| compound | symmetry | case | functional | result | lab value |
|---|---|---|---|---|---|
| monoclinic In₃S₂ | C2/m | - | r2SCAN | static dielectric constant 22 | - |
| rhombohedral MgTiN₂ | R3̄m | - | HSE06 | scattering efficiency of the strongest Raman line above 50 cm⁻¹ in HSE06 1294.3 10⁻⁹ per cm and steradian; scattering efficiency of all the Raman lines above 50 cm⁻¹, longitudinal ones aside, in HSE06 2337.9 10⁻⁹ per cm and steradian; share of the strongest Raman line in the spectrum's area, in HSE06 55 %; highest vibration at Γ, without the longitudinal shift, in HSE06 711 cm⁻¹ | - |
| tetragonal Cu₄Zn₅Al | P4/m | - | r2SCAN | shear modulus 43 GPa; Young's modulus 117 GPa | - |
| orthorhombic TaS | Pnma | spin-paired calculation | vdW-DF3-opt2 | density 11.33 g/cm³; states at Fermi level 0.641 per eV per atom | TaS (phase not stated): density = 9.2 g/cm³ |
| orthorhombic W₂SiS₆ | Aem2 | - | optB86b-vdW | density 4.79 g/cm³; energy above competing phases 31 meV/atom | - |
| monoclinic SrWON₂ | Pc | - | r2SCANh | calculated least direct gap 2.22 eV; density 8.08 g/cm³ | - |
| tetragonal Y₅Cd₂Bi | I4/mcm | - | r2SCAN | Fermi velocity 2.24 10⁵ m/s | - |
| orthorhombic MnO₂ | Pbcn | double counting: following, bands: pbesol, kelvin: 600, wavelength: 633 | PBEsol+DMFT at 600 K with no U on the anions, paramagnetic, at long wavelengths | long-wave refractive index by DMFT 3.08 | MnO2 (phase not stated): refractive index = 2.25 (at 589 nm) |
| tetragonal TiAl₃ | I4/mmm | - | isotropic Eliashberg theory in r2SCAN | superconducting temperature by isotropic Eliashberg theory 0.0 K | - |
| orthorhombic InSn₂SbO₈ | Immm | - | r2SCAN | magnetic moment 0.0 μB/atom | - |
| PtSn3Se4S4 | P-3m1 | - | HSE06 | calculated band gap 1.1 eV | - |
| orthorhombic KBaCu₂Sb₂(010) surface | Pnnm | - | r2SCAN+rVV10 | surface energy 0.8 J/m2 | - |
| EuTa2WS6 | Amm2 | temperature: 300 | Boltzmann equation in the hybrid HSE06 | mean width of the phonons, as a share of their frequency, at 300 K by the Boltzmann equation in HSE06 0.50 %; share of the lattice thermal conductivity that is tunnelling between modes at 300 K by the Boltzmann equation in HSE06 1.11 % | - |
| GaGe2Si2As | P212121 | (001) surface | r2SCAN | surface energy 1.0 J/m2 | - |
| MgInBr3 | R-3 | - | r2SCAN+rVV10 | volume 32 Å³/atom | MgInBr3 (Pnma): volume = 28.69 Å³/atom (diffraction) |
| chalcopyrite BeSnP₂ | - | - | HSE06 | calculated band gap 1.6 eV | - |